CsSrBr3 in R3c, (11-20) surface, 12.5 Å thick layer by PBEsol+D3(BJ) => computed smallest direct gap 4.311 eV
SrMgPt2Sn in I-4m2, (100) surface, 6.5 Å thick layer by HSE06 hybrid DFT (remark: doubtful: it includes the strain energy of another functional's geometry) => surface energy 1.0 J/m²
Y3CuO in Cmcm, (100) surface, 7.1 Å film by DFT-LDA (remark: doubtful: it includes the strain energy of another functional's geometry) => surface energy 1.4 J/m²
cubic CaSiO3 perovskite in Pm-3m, Ta dopant on a Ca site, 1 out of 8 by GGA-PBEsol => net spin moment of the cell 2.919 μB, largest spin moment on one atom 1.753 μB
MnP-type VS by GGA-PBEsol => volume 13 Å³ per atom; vs experiment: volume 14.11 Å³/atom (diffraction)
CoPd3 in P4/mmm, (110) surface, 7.6 Å thick layer by HSE12s => magnetic moment 0.8 μB per atom
Mg3Y2Au4, (10-10) surface slab, about 8 Å thick, orientation given in the ordered crystal's axes, with palladium in place of the outermost gold by HSE06 hybrid DFT => density of states within about 0.2 eV of the Fermi level 0.434 states/eV per atom
Mg2Rh4SnGe in P4/mmm by AM05 => density of states within about 0.4 eV of the Fermi level 0.447 states/eV per atom
Nb2Mo3S7Se3, 2D sheet by GGA-PBEsol (remark: doubtful: the average over energy may be far from the value at the Fermi level itself, and can even change the other way) => density of states within about 0.4 eV of the Fermi level 0.347 states/eV per atom
RbAlPH in P63mc, (11-20) surface, 9.9 Å thick layer by r2SCAN+rVV10 => electron affinity 1.7 eV
Mg3TiTa3N8 in R-3m, neutral Mg interstitial, 30-atom cell, from the pure elements by r2SCAN meta-GGA => formation energy -2.6 eV
FeSi-type RuSi in P213, Ir dopant on a Ru site, 25% Ir-doped by r2SCAN meta-GGA => lattice constant a 4.723 Å, mean distance from the doped site to its 13 nearest neighbours 2.706 Å, change in volume per atom 1.186 %
ZnInGa in C2/m, (001) surface, 11.9 Å thick layer by GGA-PBEsol (remark: doubtful) => density of states within about 0.2 eV of the Fermi level 0.368 states/eV per atom
B1 InN, neutral Co in an interstitial position, 32-atom supercell, referenced to the pure elements by HSE06 hybrid DFT (remark: doubtful: it includes the strain energy of another functional's geometry) => formation energy 4.6 eV
In2Al5P3Sb4 in Cm, neutral Al vacancy (site 5 of 5), cell size N_atoms = 42 by r2SCAN meta-GGA => mean outward shift of the defect site's first shell of neighbours -0.304 Å, largest shift of a host atom 0.312 Å
UAsSb in P4/nmm, neutral Sb on the As site, cell size N_atoms = 24 by GGA-PBEsol => density of states within about 0.4 eV of the Fermi level 1.965 states/eV per atom, largest spin moment on one atom 1.679 μB